Calculated properties

crystal & space group & system & experiment & method & remark & result \\
\hline
Pd5Au2Cu & I4/mmm & +2.25% uniaxial strain along [100] & - & vdW-DF3-opt1 & - & density of electronic states g(E) within roughly 0.2 eV on either side of the Fermi level 1.064 states/eV per atom \\
lead cadmium telluride (Pb$_{4}$CdTe$_{5}$) & #12 & - & - & DFT-HSE06 & - & mean bond length between the Cd site and its 6 nearest neighbours 3.094 angstrom \\
MgTiBr6 & R-3 & - & - & GW (G0W0 from PBE) & - & calculated E$_{g}$ 2.87 eV \\
Hf-Sc-Cu compound HfSc$_{2}$Cu & #123 & - & - & WC & - & density of electronic states g(E) within roughly 0.2 eV on either side of the Fermi level 1.064 states/eV per atom \\
Ac$_{2}$HfN$_{2}$S$_{2}$ & #139 & +1.5% [001] uniaxial strain & - & DFT-HSE06 & - & V/N 20.2 Å^3/atom \\
NaRuFeP2 & No. 22 & I-4m2 ordered phase & - & WC & - & density of electronic states g(E) within roughly 0.4 eV on either side of the Fermi level 0.561 states/eV per atom \\
potassium strontium zinc sulfide (K$_{2}$SrZn$_{2}$S$_{4}$) & #12 & - & - & vdW-DF2 & doubtful & harmonic mean of the directional hole effective masses 0.994 mₑ \\
MnGeSe4 & C2/m & no spin & - & rVV10 & - & calculated E$_{g}$ 0.00 eV \\
calcium nickel silicide (CaNi$_{3}$Si$_{2}$) & #191 & under biaxial strain of +2% in the (10$\bar{1}$0) plane & - & PET-OMat-S (machine-learned potential) & - & elastic strain energy 8.322 meV atom⁻¹; average in-plane normal stress (+ tensile, − compressive) 4.603 GPa \\
Ba-Pd-Zn compound BaPdZn$_{3}$ & #221 & at 2 GPa & - & HSEsol & - & calculated E$_{g}$ 0.00 eV \\
La4Pt2Pd2As3P & C2 & - & - & DFT-HSE06 & - & calculated E$_{g}$ 0.00 eV \\
CsRbBa2P2 & P-4m2 & - & - & PET-OMat-S (machine-learned potential) & without LO-TO splitting & ω$_{max}$(Γ) 188 cm-1 \\
gold tin antimonide (Au$_{2}$SnSb$_{2}$) & #166 & - & - & DFT-PBEsol & - & density of electronic states g(E) within roughly 0.2 eV on either side of the Fermi level 0.486 states/eV per atom \\
Cu3SbSe4 & I-42m & -2.25% biaxial strain in the (110) plane, other dimensions held & - & DFT-r2SCAN & - & density of electronic states g(E) within roughly 0.2 eV on either side of the Fermi level 0.220 states/eV per atom; elastic strain energy 11.55 meV atom⁻¹; average in-plane normal stress (+ tensile, − compressive) -3.690 GPa \\
PbTiAs$_{2}$O$_{8}$ & #12 & - & - & DFT-r2SCAN & - & calculated minimum direct band gap 2.886 eV \\
2H-NbS2 & P63/mmc & started as trigonal prismatic (2H) & - & GFN1-xTB (tight binding) & doubtful: it relaxed to a cell whose proportions differ from the given one's by over 8% & density of electronic states g(E) within roughly 0.2 eV on either side of the Fermi level 1.456 states/eV per atom; E − E(P63/mmc) 14.85 meV atom⁻¹ \\
VReFe4 & F-43m & +2% biaxial strain in the (001) plane & - & LDA (VWN) & - & density of electronic states g(E) within roughly 0.2 eV on either side of the Fermi level 1.397 states/eV per atom; near-E$_{F}$ spin polarization 24.49 %; maximum local spin moment 0.930 μB \\
AuCu5Sn6 & P-3m1 & - & - & DFT (LDA) & - & density of electronic states g(E) within roughly 0.4 eV on either side of the Fermi level 0.315 states/eV per atom \\
Mg5Hg2Se3Te4 & R3m & - & - & PET-OMat-S+D3(BJ) (machine-learned potential) & - & lowest zone-centre optic mode frequency (negative when imaginary) 13.14 cm-1 \\
zirconium tantalum carbide (Zr$_{3}$Ta$_{4}$C$_{7}$) & #160 & under biaxial strain of -4.5% in the (0001) plane & - & DFT-r2SCAN & - & density of electronic states g(E) within roughly 0.4 eV on either side of the Fermi level 0.247 states/eV per atom; elastic strain energy 99.19 meV atom⁻¹; average in-plane normal stress (+ tensile, − compressive) -31.37 GPa \\
strontium molybdenum fluoride (SrMoF$_{6}$) & #166 & - & - & SevenNet-0 (machine-learned potential) & - & V/N 14.3 Å^3/atom \\
monoclinic BaBiO3 & C2/m & at 6 GPa & BaBiO3 (C2/m) at ambient pressure: volume 16.35 Å³/atom (diffraction) & DFT-PBEsol & - & V/N 15.6 Å^3/atom \\
Ag-Cu compound AgCu$_{5}$ & #155 & using the RhCu$_{5}$ cell parameters & - & r²SCAN+rVV10 & - & density of electronic states g(E) within roughly 0.2 eV on either side of the Fermi level 0.304 states/eV per atom \\
CoCu2 & P-3m1 & - & - & WC & - & density of electronic states g(E) within roughly 0.2 eV on either side of the Fermi level 0.775 states/eV per atom; mean Fermi velocity ⟨v$_{F}$⟩ 3.997 10⁵ m/s; near-E$_{F}$ spin polarization -54.71 %; maximum local spin moment 1.579 μB \\